DFT results

We ran r²SCAN on the (010) surface plane of MnSc2Se2S2 [#8] (remark: on (010), next to Mn) and found that its dissociation barrier of adsorbed H2 (r2SCAN) is 1.44 eV, its r2SCAN E_act for surface dissociation of H2 (gas-phase initial state) is 1.25 eV and its energy of the H2 dissociation transition state with the r2SCAN functional is 1.25 eV.
We ran r²SCAN on SrFe2Ge2 [#12] and found that its magnetic moment is 0.0 Bohr magnetons per atom.
We ran r²SCAN+rVV10 on the (211) surface of RhBi4 [Ia-3d] and found that its work function Φ is 3.9 eV.
We ran r²SCAN+U on the (100) surface plane of Sr3MnTi4O12 [#137] (remark: may be polar) and found that its surface formation energy is 1.2 J/m^2.
We ran r²SCAN+rVV10 on GeCl2 [P-3m1] and found that its density is 3.13 g/cc, its ΔE vs. competing phases is 93 meV atom⁻¹ and its atomization energy per atom is 3.10 eV atom⁻¹.
When CsTi2W8Si20N40 [#6] is calculated with r²SCAN, the volume is 13 Å^3/atom.
When the (010) surface plane of Al23VTe12S24 [#1] is calculated with r²SCAN (remark: perhaps lowered by a distortion), the surface formation energy is 0.6 J/m^2.
We ran r²SCAN on Ti16Ni48C [#156] (NSP calculation) and found that its density is 8.09 g/cc, its atomization energy per atom is 5.14 eV atom⁻¹ and its electronic density of states at the Fermi level N(EF) is 0.358 per eV per atom.
When CaScTiO4F [Pnma] is calculated with HSE, the calculated Eg^dir is 5.52 eV, the density is 3.51 g/cc and the ΔE vs. competing phases is 73 meV atom⁻¹.
When ScAsS [#62] is calculated with r²SCAN, the formation energy is -1.5 eV atom⁻¹.
We ran r²SCAN on RbBa2PBr2 [P63/mmc] and found that its magnetic moment is 0.0 Bohr magnetons per atom.
When SrBi3 [Pm-3m] is calculated with r²SCAN, the calculated electronic band gap is 0.0 eV. Experimentally, it has a band gap of 0 eV (a metal, no gap).
When the (111) surface plane of ErPt2 [#227] is calculated with r²SCAN, the surface formation energy is 1.7 J/m^2.
When the (100) surface plane of BaB2C5 [#38] is calculated with r²SCAN+rVV10, the work function Φ is 2.0 eV.
When the (201) surface plane of Sc2Hf2ZrSi3 [#63] is calculated with r²SCAN, the surface formation energy is 2.0 J/m^2.
When VSb2 [I4/mcm] is calculated with GGA-PBEsol, the density is 8.36 g/cc, the ΔE vs. competing phases is 23 meV atom⁻¹ and the electronic density of states at the Fermi level N(EF) is 0.89 per eV per atom.
When BiB3O6 [#29] is calculated with DD-RSH-CAM with spin-orbit coupling, the calculated electronic band gap is 5.5 eV. As measured, BiB3O6 (C2) has a band gap of 4.55 eV (single crystal).
When CaCuVO4F [C2/c] is calculated with HSE, the calculated Eg^dir is 4.04 eV.
We ran r²SCAN on Tm8Ni3Pt21 [#225] (remark: 4f moments left out; the magnetic order is undecided) and found that its magnetic moment is 0.1 Bohr magnetons per atom.
When SbO(SO4)F [#14] is calculated with G0W0@r²SCAN (with r²SCAN's spin-orbit coupling added), the calculated min. direct gap (G0W0, incl. SOC) is 6.34 eV and the calculated G₀W₀+SOC gap difference Eg(direct) − Eg(fundamental) is 0.03 eV.
We ran r²SCAN+rVV10 on YAlTe3 [#36] and found that its formation energy is -1.1 eV atom⁻¹.
When Ac3IrC4 [#12] is calculated with r²SCAN+rVV10, the formation energy is -0.3 eV atom⁻¹.
When Hg2CdSe2S [#36] is calculated with HSE, the calculated electronic band gap is 0.6 eV.
When the (001) surface plane of Cs2Mg2SiSe [#51] is calculated with band alignment in G0W0 (on r²SCAN's bands), the G0W0 ionization potential is 1.93 eV and the one-shot GW electron affinity at the most stable facet is 0.54 eV.